orthorhombic CsH2I (space group Pmmn) by DFT (LDA) → calculated band gap 4.21 eV
Si4CGe3 (space group P3m1) by HISS → calculated band gap 0.00 eV
half-Heusler TiPdSn (space group F-43m) by DFT (r2SCAN) → calculated band gap 0.56 eV
tetragonal Hg4S2SeTe (space group I-42m), lattice fixed to that of Cd4S2SeTe by TPSSh → calculated band gap 0.00 eV
monoclinic niobium diarsenide (space group C2/m) by optPBE-vdW → calculated band gap 0.00 eV [observed: band gap = 0 eV (a metal, no gap)]
Ti7InN2 (space group Fm-3m) by HSE12s → calculated band gap 0.00 eV
alpha-cobalt metal (space group P6_3/mmc), sheared by +3% between the [1-100] and [0001] axes by hybrid DFT (HSE06) (remark: doubtful: it relaxed to a cell whose proportions differ from the given one's by over 8%) → calculated band gap 0.00 eV [observed: unstrained Co (P63/mmc): band gap = 0 eV (a metal, no gap)]
tetragonal K2GaH5 (space group P4/mmm), lattice fixed to that of K2AlH5 by hybrid DFT (HSE06) → calculated band gap 2.10 eV